formula & space group & system & experiment & theory & remark & result \\
\hline
La2RuAlO6 & P4/mmm & - & - & LDA & - & theoretical density 7.484 g/cm³; mean nearest-neighbor separation 2.030 Å; length of lattice vector a 5.430 Å; c 3.776 Å; ⟨d⟩ from the Ru site to its 6 NNs 1.956 Å \\
O₃SiZn & Ibam & under uniaxial strain of +0.5% in the [010] direction & - & HSE06@PBE & - & calculated E_gap 5.4 eV \\
HfSSe₃Sn & P3m1 & - & - & LDA & - & enthalpy of formation -0.9 eV per atom \\
anatase O₂Ti & I4₁/amd & at 6 GPa & O2Ti (I41/amd) at ambient pressure: volume = 11.36 Å³/atom (diffraction) & PBEsol & - & volume 11 Å3/atom \\
F₃MnO₉V₅ & Amm2 & - & - & PBE+U & - & length of lattice vector a 9.188 Å; cell parameter along the b axis 6.327 Å; c 7.049 Å \\
CuAu-ordered AlGaN₂ & P4̄m2 & - & - & PBE & - & volume 11 Å3/atom \\
rutile NbO₂ & - & at 6 GPa & NbO2 (I41/a) at ambient pressure: volume = 11.59 Å³/atom (diffraction) & PBEsol & - & volume 11 Å3/atom \\
3R-MoSe2 & R3m & +1.5% biaxial strain in the (0001) plane & - & GFN1-xTB (tight binding) & doubtful: it relaxed to a cell whose proportions differ from the given one's by over 8% & softest optical mode frequency at q = 0 (negative if unstable) 127.7 cm^-1 \\
S₂Se₂TaW & P3m1 & (0001) in-plane biaxial strain of +1% & - & PBE+D3(BJ) & - & volume 20 Å3/atom \\
Mn3Co3Ga2N2 & Pmmm & -3% biaxial strain in the (100) plane, other dimensions held & - & PBEsol & - & calculated E_gap 0.0 eV \\
AlAs₂Ga₂P & Imm2 & - & - & PBE & doubtful & average ε_∞ 11.49; long-wavelength index of refraction (isotropic average) 3.390 \\
CN₃Nb₂Ta₂ & P3m1 & - & - & LDA & - & electronic density of states near the Fermi level (within about 0.2 eV) 0.267 states/eV per atom \\
Hf-Zr compound HfZr & Cm & keeping the HfTi lattice & - & PBE & - & calculated E_gap 0.0 eV \\
Ba2SmCu3O7 & Pmmm & -2% biaxial strain in the (001) plane & - & PBEsol & - & magnetic moment per atom 0.3 Bohr magnetons per atom \\
strontium hafnium titanium oxide Sr₂HfTiO₆ & I4/m & (001) in-plane biaxial strain of -1.5% & - & PBEsol & - & length of lattice vector a 5.527 Å; c 8.145 Å; theoretical density 6.642 g/cm³; mean nearest-neighbor separation 2.085 Å; shortest O–neighbor distance in the first coordination shell 1.937 Å; maximum first-shell O–neighbour separation r_max 2.081 Å \\
Nb-V-Pt compound Nb₆V₄Pt₅ & P4₂/mnm & - & - & PBE & - & length of lattice vector a 9.757 Å; c 5.088 Å \\